VWTa₂S₈ in P6̄m2, No. 187, Br_S center (site 4 of 4), sublattice concentration 1/24 by rVV10 (remark: doubtful) => net spin magnetisation per cell 3.81 Bohr magnetons
MoMgO₄ in C2/c, No. 15 by HSE06+D3(BJ) => theoretical maximum gap around the Fermi energy 4.443 eV, theoretical energy of the lowest unoccupied state relative to the highest occupied state 4.443 eV; vs expt.: MoMgO4 (C2/m): band gap = 4.97 eV (single crystal, optical absorption edge)
PbSnGa₂Mg₈ in I4/mmm, No. 139 by DFT-PBEsol => E_f -0.11 eV atom⁻¹
AlIn₂Zr in I4/mmm, No. 139, Zn_Al center, sublattice concentration 1/9 by DFT-PBEsol => N(E) within ~0.4 eV of E_F 0.383 states/eV per atom
Cr2NiB2 in P4/mbm, neutral B-on-Ni antisite, 40-atom cell, from the pure elements by r2SCAN+rVV10 => E_f 1.06 eV
Fe3Ge in Fm-3m by optB86b-vdW => maximum atom-resolved spin moment 2.553 Bohr magnetons; vs expt.: Fe3Ge (Pm-3m): ordered moment = 2.2 μB (for Fe, magnetization and Mossbauer spectroscopy)
Ga₂AgAu₄La(112̄0) surface in R3̄m, No. 166, d_slab = 11.1 Å by DFT-r2SCAN (remark: doubtful) => N(E) within ~0.2 eV of E_F 0.405 states/eV per atom
MgSc6HfO12 in C2, neutral Hf-on-Sc antisite (site 2 of 4), 40-atom cell by DFT-PBEsol => net spin magnetisation per cell 1 Bohr magnetons, maximum atom-resolved spin moment 0.159 Bohr magnetons
SnCu₂Pd₆Sr₄Sb₇ in Cm, No. 8, middle pair by DFT-HSE06 (remark: doubtful: it includes the strain energy of another functional's geometry) => pair interaction energy (negative = attractive) -0.448 eV
Cs2TeCl4Br2 in I4/mmm, (100) surface, 11.3 Å film by v2-sregTM => ionisation energy 6.37 eV
NbScGe in I4/mmm, No. 139 by DFT-HSE06 => N(E) within ~0.4 eV of E_F 0.679 states/eV per atom
Ca₂SrTe₃(0 1 0) surface in Immm, No. 71, d_slab = 12.8 Å by SCAN+rVV10 => ionisation energy 4.85 eV
Nb₂TaHfC₄ in R3m, No. 160 by DFT-r2SCAN => N(E) within ~0.4 eV of E_F 0.299 states/eV per atom
Sc₆Si₂Te₃Se in P1̄, No. 2, neutral Sc_Si center, relative to the pure elements, supercell of 36 atoms by DFT-HSE06 (remark: doubtful: it includes the strain energy of another functional's geometry) => E_f 4.09 eV
SnFe₂PbO₆(0 1 0) surface in Pmn2₁, No. 31, d_slab = 11.0 Å by DFT-HSE06 (remark: not the ground state; doubtful) => EA 3.49 eV
3R-NbSe₂, Cl_Se center (site 1 of 2), sublattice concentration 1/32 by r2SCAN+D3(BJ) (remark: doubtful: the cells may differ in a second way, such as a distortion that only some of them made, so their differences needn't come from the stated change) => ΔE_sub -1.26 eV